First-principles data

cubic MnTe2 in Fd-3m / LDA (remark: doubtful: it includes the strain energy of another functional's geometry) / ΔHf 0.0 eV per atom; vs lab value: MnTe2 (Pa-3): formation enthalpy -124.7 kJ/mol (powder, 298 K, EMF with liquid electrolyte)
tetragonal Y2CuO4 in I4/mmm, on the lattice of Ce2CuO4 / MACE-MPA-0 (machine-learned potential) / shear modulus (VRH average) 47.87 GPa / Young's modulus (Voigt–Reuss–Hill average) 126.8 GPa / C11 226.2 GPa / C12 119.0 GPa / C13 46.53 GPa / C33 219.5 GPa
orthorhombic SiCl2F3I in Cmce, at 0.5 GPa / r2SCAN+D3(BJ)-ATM / average electron effective mass 1.66 m₀
rhombohedral Mg2CoZn3 in R-3m / HSE / ΔHf 0.0 eV per atom
cubic NaReF6 in Fm-3m / SCAN+rVV10 / average volume per atom 17 Å3/atom
BaMoO4 in I41/a, at 16 GPa / GGA-PBEsol / average electron effective mass 1.86 m₀
hexagonal AgHF2 in P6_3/mmc, +2.4% biaxial strain in the (0001) plane, other dimensions held / MACE-MPA-0 (machine-learned potential) / total energy per atom referenced to zero strain 3.414 meV/atom / mean biaxial stress (tension positive) 1.427 GPa
orthorhombic NbWCu2Rh2 in Imm2 / HSE / density of states within about 0.2 eV of the Fermi energy 0.765 states/eV per atom
monoclinic Be2HgZnTeSe3 in Cm, +0.8% biaxial strain in the (001) plane / GGA-PBEsol / average electron effective mass 0.10 m₀
BaLaMn2S5 in P4/mmm, +1.5% biaxial strain in the (001) plane / GGA-PBEsol / mean biaxial stress (tension positive) 2.344 GPa
cubic Sr2CrTaO6 in Fm-3m, no spin / LAK / theoretical E_gap 0.0 eV
cubic BeZrIrAl in F-43m / r²SCAN / average volume per atom 15 Å3/atom
In3AuO6 in P-1, at 2 GPa / r²SCAN (remark: doubtful: two programs disagree under PBEsol) / cell parameter along the c axis 6.946 angstrom
monoclinic Sc6Sb4SeS in C2 / GGA-PBEsol / theoretical E_gap 0.0 eV
HfCrRuAl in F-43m, +2.4% biaxial strain in the (111) plane, other dimensions held / r2SCANh / theoretical E_gap 0.4 eV
tetragonal Hf2ZrMoO8 in P-42m / MACE-MPA-0 (machine-learned potential) / C11 453.8 GPa / C12 130.1 GPa / C13 77.21 GPa / C33 266.8 GPa / C44 -40.38 GPa